DFT results

At the SevenNet-0 (machine-learned potential) level, Na₄H₃F (I4/mmm) shows an average volume per atom of 14 Å3/atom. According to PBEsol, ferroelectric NbLiO₃ (R3c) (+1% biaxial strain in (11-20), no Poisson relaxation) (remark: without LO-TO splitting) has a maximum zone-center phonon frequency (no LO-TO splitting) of 869 cm-1. When unstrained NbLiO3 (R-3) is measured, the highest zone-centre phonon is 738 cm⁻¹ (powder, Raman scattering). At the r²SCAN level, NaSnCl3 (R3c) shows a ρ of 2.736 g/cm^3, a ⟨d_NN⟩ of 2.626 Å, a cell length a of 7.390 Å, a unit-cell parameter c of 19.09 Å and an average distance between Sn and its 3 nearest neighbours of 2.596 Å. According to PET-OMat-S (machine-learned potential), GaZn₂Ti (P4/mmm) has a compression modulus of 96 GPa. At the AM05 level, CsH (P6₃/mmc) shows a lowest q = 0 optical phonon frequency ν_opt (minus sign if imaginary) of 40.81 cm-1, a mean high-frequency relative permittivity of 3.175, a static refractive index n(0) averaged over directions of 1.782 and a n_e − n_o of 0.041. When CsH (Fm-3m) is measured, the refractive index is 1.28 (at 589 nm). According to r²SCAN, In₄GaAsBi₄ (Imm2) has a ρ of 6.816 g/cm^3, a ⟨d_NN⟩ of 2.805 Å, a cell length a of 4.625 Å, a b-axis length of 4.628 Å, a unit-cell parameter c of 32.78 Å and an average nearest-neighbor distance at the 4-coordinate Bi site of 2.867 Å. At the PBEsol level, ZrPt2Zn (P4/mmm) shows an electronic DOS in a window of about ±0.2 eV centered on the Fermi energy of 0.680 states/eV per atom, a mean Fermi speed of 3.948 10⁵ m/s, a Voigt–Reuss–Hill shear modulus of 54.04 GPa, a Young's modulus (Voigt–Reuss–Hill average) of 148.3 GPa, an elastic constant C11 of 241.8 GPa and an elastic constant C12 of 168.4 GPa. At the HSE06 level, Au5Tl (Cmmm) shows a lowest q = 0 optical phonon frequency ν_opt (minus sign if imaginary) of 41.68 cm-1. At the LDA+U level, GaVF₆ (R-3) (+2.25% biaxial strain parallel to (0001)) shows a highest spin moment of any atom of 1.844 Bohr magnetons. According to MACE-MPA-0 (machine-learned potential), AgNaO (Cmme) has a lowest q = 0 optical phonon frequency ν_opt (minus sign if imaginary) of 70.39 cm-1. At the MACE-MPA-0 (machine-learned potential) level, CdSr₂BaTe₄ (P2/m) shows a ΔE_f of -1.3 eV/atom. According to r²SCAN, CdP₂ (Pna2₁) (-2.4% biaxial strain parallel to (001)) has an average volume per atom of 23 Å3/atom. In experiments on unstrained CdP2 (Pna21), the volume is 23.07 Å³/atom (diffraction). According to PBE0, Ga₂NiS₄ (C2/m) (-4.5% [010] uniaxial strain) has a magnetic moment per atom of 0.0 μB per atom. At the LDA level, NiIrSi₄ (P4/mmm) shows an electronic DOS in a window of about ±0.2 eV centered on the Fermi energy of 0.196 states/eV per atom. At the PBEsol level, TiMnPb (P63/mmc) (remark: doubtful) shows a ΔE_f of 0.1 eV/atom. At the r2SCAN+SOC level, HfYP₂ (R-3m) shows an average volume per atom of 20 Å3/atom. According to PET-MAD-S 1.6 (machine-learned potential), LiScCaS₃ (C2/m) has a lowest q = 0 optical phonon frequency ν_opt (minus sign if imaginary) of 95.68 cm-1. At the HSE06 level, Zr₂HfO (Cmmm) (at the lattice parameters of HfTi₂O) shows an electronic DOS in a window of about ±0.2 eV centered on the Fermi energy of 0.294 states/eV per atom and a mean Fermi speed of 5.825 10⁵ m/s. According to r2SCAN+D3(BJ), InZnF₆ (R-3) (+5.4% [0001]/[1-100] shear strain) has an electronic DOS in a window of about ±0.2 eV centered on the Fermi energy of 0.934 states/eV per atom, a strain energy per atom of 4.851 meV per atom and a σ_shear of 2.188 GPa. At the MACE-MPA-0 (machine-learned potential) level, CoHfP (P-6m2) shows a Voigt–Reuss–Hill shear modulus of 86.30 GPa, a Young's modulus (Voigt–Reuss–Hill average) of 221.2 GPa, an elastic constant C11 of 285.0 GPa, an elastic constant C12 of 130.6 GPa, an elastic constant C13 of 113.2 GPa and an elastic constant C33 of 244.6 GPa. At the GAM level, BaCaNi (P21/m) (-1% uniaxial strain along [100]) shows a calculated E_gap of 0.0 eV. According to PBEsol, TiSi₃C₄ (P-4m2) (remark: doubtful) has a mean high-frequency relative permittivity of 9.895 and a static refractive index n(0) averaged over directions of 3.146. At the PBEsol level, Ba6ZrS8 (Fm-3m) shows a static ε_r of 14. According to PET-OMat-S (machine-learned potential), VPt (P4/mmm) has a lowest q = 0 optical phonon frequency ν_opt (minus sign if imaginary) of 166.4 cm-1. According to r²SCAN, alpha2-AlTi₃ (remark: without LO-TO splitting) has a maximum zone-center phonon frequency (no LO-TO splitting) of 320 cm-1. At the PBEsol level, PtAl4 (I4/mmm) (on the lattice of CoAl4) shows a ⟨d_NN⟩ of 2.673 Å and an average nearest-neighbor distance at the 12-coordinate Pt site of 2.668 Å. At the HISS level, wurtzite ZnSe (-3% biaxial strain parallel to (10-10)) shows a calculated E_gap of 3.0 eV. In experiments on unstrained ZnSe (wurtzite, P63mc), the band gap is 2.8 eV (300 K, direct). According to PBEsol, Zn₂MgTe₃ (C222₁) (remark: without LO-TO splitting) has a maximum zone-center phonon frequency (no LO-TO splitting) of 265 cm-1. According to PBEsol, V4Cr2N3 (C2) (on the lattice of Nb2V4N3) has a lowest q = 0 optical phonon frequency ν_opt (minus sign if imaginary) of 141.2 cm-1. At the LDA+U level, NdCsS₂ (P6₃/mmc) (at 3 GPa) shows a highest spin moment of any atom of 2.954 Bohr magnetons. According to rev-vdW-DF2, AlAgIrMg (F-43m) has a lowest q = 0 optical phonon frequency ν_opt (minus sign if imaginary) of 112.1 cm-1. At the PBEsol level, VNb₃Ta₄ (P4/mmm) shows an electronic DOS in a window of about ±0.2 eV centered on the Fermi energy of 1.483 states/eV per atom, a Voigt–Reuss–Hill shear modulus of 53.45 GPa, a Young's modulus (Voigt–Reuss–Hill average) of 147.0 GPa, an elastic constant C11 of 279.6 GPa, an elastic constant C12 of 151.6 GPa and an elastic constant C13 of 155.7 GPa.